Calculated properties

Task: estimate the r²SCAN result for the orthorhombic In3Al2As4Sb(010) surface (space group #44) (8.5 Å slab).
Answer: conduction band minimum below the vacuum level 3.9 eV

Task: estimate the PBEsol result for rhombohedral CsRbBr2F12 (space group #166) (remark: doubtful).
Answer: reciprocal of the direction-averaged inverse hole effective mass 7.770 m_e

Task: estimate the vdW-DF-cx result for the Heusler Co2MnGa(110) surface (8.0 Å slab) (remark: doubtful: it includes the strain energy of another functional's geometry).
Answer: E_surf 2.7 J m⁻²

Task: estimate the LDA result for a neutral As interstitial in Ga8P3As5 (space group P2) (32-atom cell) (remark: doubtful: the moment doesn't fit the electron count, so bands are partly filled on this k-mesh).
Answer: total magnetization of the cell 0.647 μB and largest atomic spin magnetic moment 0.091 μB

Q: What does r²SCAN give for CoRu3Ag6Cu6 (space group Pm)?
A: The computed band gap Eg is 0.0 eV.

Q: What does r²SCAN give for the Lu(Cd) defect in stannite Cu2CdGeTe4 (on 1 of 4 sublattice sites) (remark: doubtful: it includes the strain energy of another functional's geometry)?
A: The substitution energy is -1.1 eV.

Task: estimate the r²SCAN result for rhombohedral Co3NiAl3 (space group #160) (remark: doubtful).
Answer: formation enthalpy 0.0 eV/atom

Q: What does HSE06 give for monoclinic Ag2MnAlS4 (space group #5)?
A: The computed band gap Eg is 0.0 eV.

Task: estimate the HSE06 result for Fe6CoNi3 (space group P4mm) (remark: doubtful: it includes the strain energy of another functional's geometry).
Answer: formation enthalpy -0.1 eV/atom

Q: What does WC give for the Vac(Cs)[0] defect (16-fold site) in rhombohedral Cs4BeP2 (space group #166) (28 atoms per supercell, pure elements as reference) (remark: doubtful: it includes the strain energy of another functional's geometry)?
A: The defect formation energy is 1.6 eV.

Q: What does r2SCAN+rVV10 give for the tetragonal BaFeRhAs2(100) surface (space group #119) (6.0 Å slab)?
A: The electronic DOS in a window of about ±0.2 eV centered on the Fermi energy is 0.398 states/eV per atom, the spin polarization P close to the Fermi level is -7.81 % and the largest atomic spin magnetic moment is 2.707 μB.

In experiments on Nb3Se12I (P4/mnc), the volume is 26.91 Å³/atom (diffraction).
Q: What does PBEsol give for Nb3Se12I (space group P4/mnc)?
A: The average volume per atom is 26 Å³/atom.

Task: estimate the BLYP result for the tetragonal Pt4Si(100) surface (space group #129) (5.9 Å slab).
Answer: WF 4.9 eV

Q: What does r²SCAN give for Ti2TaAl9 (space group C2/m)?
A: The lattice constant a is 13.79 Å, the cell length b is 5.409 Å, the lattice constant c is 5.062 Å, the calculated density is 4.595 g/cm3, the average nearest-neighbour interatomic distance is 2.695 Å and the conventional unit-cell parameter β is 96.11 °.

Q: What does HSE06 give for the rhombohedral MgCdHg2Te4(11-20) surface (space group #160) (9.2 Å slab)?
A: The average nearest-neighbour interatomic distance is 2.767 Å, the height difference between the highest and lowest nuclei in the film is 7.516 Å and the shortest interatomic distance d_min is 2.741 Å.

Task: estimate the r2SCAN+SOC result for a neutral C vacancy (site 3 of 3) in Ti3Ta2Al2C3 (space group R3m) (40-atom cell).
Answer: electronic DOS in a window of about ±0.4 eV centered on the Fermi energy 0.407 states/eV per atom